First-principles data

MACE-MPA-0 (machine-learned potential) gives chalcopyrite zinc tin antimonide (-3% biaxial strain in the (110) plane) an atomic volume of 31.2 Å³ per atom.
PBEsol+D3 gives carbon dioxide (P4₂/mnm, tetragonal) an atomic volume of 13.1 Å³ per atom. In the lab, CO2 (Pa-3) shows a volume of 14.82 Å³/atom (150 K, diffraction).
r2SCAN gives Ta₂Nb₂SiC₂ (R3m, rhombohedral) (R3m order with 21% unlike pairs) an atomic volume of 14.0 Å³ per atom.
LDA gives Nb₂MoRu (Fm3̄m, cubic) an atomic volume of 15.5 Å³ per atom.
HSE06 predicts that Li₂SOH₂ (Pmn2₁, orthorhombic) has an atomic volume of 11.1 Å³ per atom.
PBEsol predicts that La₂BiScSe₆ (Fm3̄m, cubic) (at 1 GPa) has an atomic volume of 27.9 Å³ per atom.
PET-OMat-S (machine-learned potential) gives Fe3Al4 (C2/m) (remark: doubtful: it relaxed to a cell whose proportions differ from the given one's by over 8%) an atomic volume of 13.4 Å³ per atom.
CHGNet 0.3.0 (machine-learned potential) predicts that cubic strontium stannate (-1.5% biaxial strain in the (111) plane) has an atomic volume of 13.7 Å³ per atom. In experiments on unstrained SrSnO3 (Pnma), the volume is 13.07 Å³/atom (diffraction).